DFT results

tetragonal SnO, +1% (001) biaxial strain; optB88-vdW; volume: 19.8 Å^3/atom [expt.: unstrained SnO (P4/nmm): volume = 18.13 Å³/atom (296 K, diffraction)]
Cu6InBi (Pmm2), +2.4% biaxial strain in the (001) plane; GGA-PBEsol; density of states within about 0.2 eV of the Fermi energy: 0.301 states/eV per atom
Ca3La3Sn2 (Pmmm, #47), -3% (001) biaxial strain; optB88-vdW; volume: 31.6 Å^3/atom
VMoSSe3 (P3m1, #156); GGA-PBE (remark: doubtful: it includes the strain energy of another functional's geometry); ΔHf: -0.73 eV per atom
lonsdaleite (C) (P63/mmc, #194), -1% (0001) biaxial strain; GW (G0W0 from PBE); calculated minimum direct band gap: 6.836 eV [expt.: unstrained C (diamond): smallest direct gap = 7.3 eV (E0' transition)]
Mg2ZnO3 (P3m1, #156); GGA-PBEsol; volume: 11.9 Å^3/atom
PbGeO4 (Cmmm); GGA-PBE; volume: 12.2 Å^3/atom
Mg2CdZnO4 (Pm, #6), -1.6% (001) biaxial strain; HSE06@PBE; calculated VBM–CBM gap: 2.69 eV
TaNi2 (I4/mmm), +2.25% biaxial strain in the (100) plane; r2SCAN meta-GGA; lowest ω_opt(Γ) (< 0 if imaginary): 169.4 cm-1
SnZrS4 (P-3m1); PET-OMAD-S+D3(BJ) (machine-learned potential); volume: 20.8 Å^3/atom
Ta2Nb4AsP5 (Imm2); PET-MAD-S 1.6+D3(BJ) (machine-learned potential); volume: 15.9 Å^3/atom
Hf3CN2 (Cmmm); r2SCAN meta-GGA; volume: 11.9 Å^3/atom
ScCu2InO4 (C2/m), +3.6% biaxial strain in the (100) plane; GGA-PBEsol; elastic strain energy: 18.46 meV atom⁻¹; half-trace of the in-plane stress tensor (compression negative): 6.189 GPa
KBaFeO3 (Cmce, #64); r2SCAN meta-GGA; max. atomic spin moment ms: 3.840 μ_B
half-Heusler ScNiSb (F-43m); GW (G0W0 from PBE); calculated VBM–CBM gap: 0.67 eV [expt.: band gap = 0.38 eV (Arrhenius fit of resistivity)]
ordered MoSe1.5Te0.5 (Imm2, #44); PET-MAD-S 1.6+D3(BJ) (machine-learned potential) (remark: without LO-TO splitting); highest optical phonon frequency at Γ: 348 cm-1